First-principles data

When ScHfIrCo [F-43m] is calculated with DFT (LDA), the net spin moment is 0.1 Bohr magnetons per atom. We ran r2SCAN+rVV10 on a (100)-oriented tetragonal LaFeSi₃ surface [I4mm, No. 107] (thickness t = 4.1 Å) and found that its net spin moment is 0.6 Bohr magnetons per atom. When the (100) surface of SrFeB [P4/nmm] (7.4 Å film) is calculated with DFT-HSE06, the net spin moment is 0.8 Bohr magnetons per atom. When a (110)-oriented tetragonal Fe₅CoNi₄ surface [P4/mmm, No. 123] (thickness t = 7.0 Å) is calculated with DFT-r2SCAN, the net spin moment is 2.0 Bohr magnetons per atom. We ran HISS on a (10-10)-oriented hexagonal EuCdSn surface [P6₃mc, No. 186] (thickness t = 16.9 Å) and found that its net spin moment is 2.4 Bohr magnetons per atom. We ran DFT-PBEsol on tetragonal Cu₄MnTe₄ [I-42m, No. 121] and found that its net spin moment is 0.4 Bohr magnetons per atom. When a film with its surfaces parallel to the (010) planes of BaSr₂FeO₅ (~12 Å thick, indexed on the ordered crystal's axes, outermost O replaced by Se) is calculated with HSE12, the net spin moment is 0.6 Bohr magnetons per atom. We ran DFT-PBEsol on a (100)-oriented tetragonal U₂Fe₂Sn surface [P4/mbm, No. 127] (thickness t = 7.2 Å) and found that its net spin moment is 0.3 Bohr magnetons per atom. When Cr2AlC [R-3m] is calculated with DFT-r2SCAN, the net spin moment is 0.4 Bohr magnetons per atom. We ran rVV10 on UBi2 [P4/nmm] (remark: not the ground state) and found that its net spin moment is 0.7 Bohr magnetons per atom. We ran DFT-PBEsol on Ce2CuO4 [I4/mmm] and found that its net spin moment is 0.2 Bohr magnetons per atom. We ran HISS on tetragonal Ir₂NiO₆ [P4₂/mnm, No. 136] and found that its net spin moment is 0.2 Bohr magnetons per atom. In the lab, CoPt (P4/mmm) shows a saturation moment per atom of 1.2 μB (magnetization). We ran DFT (LDA) on tetragonal CoPt [I4₁/amd, No. 141] and found that its net spin moment is 1.0 Bohr magnetons per atom. When a film with its surfaces parallel to the (001) planes of Fe₄Zn₃ (~10 Å thick ({100} of the parent cubic lattice), outermost Zn replaced by In) is calculated with WC, the net spin moment is 1.2 Bohr magnetons per atom. We ran vdW-DF-cx on monoclinic FeCo₆Ga₃ [P2₁/m, No. 11] and found that its net spin moment is 0.9 Bohr magnetons per atom. When A-type samarium(III) oxide is calculated with DFT-r2SCAN, the net spin moment is 2.0 Bohr magnetons per atom.